Calculated properties

1. lithium niobate-type magnesium titanate, [1-100] axis strained uniaxially by +2.25%: rigid-ion Morse (force field) mean atomic volume 10.4 Å^3/atom; vs experiment: unstrained MgTiO3 (R-3): volume 10.26 Å³/atom (diffraction)
2. NiLuLiGe (F-43m, No. 216): DFT-PBEsol mean atomic volume 14.4 Å^3/atom